| Crystal | Symmetry | System | Theory | Remark | Computed band gap [eV] | experimental value |
|---|---|---|---|---|---|---|
| cubic magnesium germanide | - | - | HISS | - | 0.68 | band gap = 0.54 eV (polycrystal) |
| MoNiGe | P-6m2, hexagonal | - | DFT-HSE06 | - | 0.00 | - |
| SrAuH3 | R3m | - | SG4 | - | 0.25 | - |
| WRu3 | I4/mmm | - | DFT (LDA) | - | 0.00 | - |
| tantalum nitride | P-62m, hexagonal | - | HISS | - | 0.00 | band gap = 0 eV (ε, hexagonal, a metal, no gap) |
| ordered ZnSe0.5Te0.5 | R3m, rhombohedral | - | mBEEF | - | 1.14 | ZnSe0.5Te0.5 (alloy, F-43m): band gap = 2.12 eV |
| Pb2Sn2SeTe3 | R3m | +0.5% biaxial strain in the (0001) plane | HLE16 | doubtful: the cells may differ in a second way, such as a distortion that only some of them made, so their differences needn't come from the stated change | 1.00 | - |
| orthorhombic silicon disulfide | - | [100], [010] shear strain component = +1.8% | r²SCAN+rVV10 | - | 3.10 | - |
| Al2Ga2GeAs2Se | C2, monoclinic | - | DFT-HSE06 | - | 1.82 | - |
| ZrSc7Bi4 | I-42m, tetragonal | with the lattice vectors of ZrSc7Sb4 | DFT-HSE06 | - | 0.00 | - |
| ScIn3O6 | Pmn21 | - | DSH+SOC | - | 3.66 | - |
| LaSiAl3 | I4mm | - | DFT-r2SCAN | - | 0.00 | - |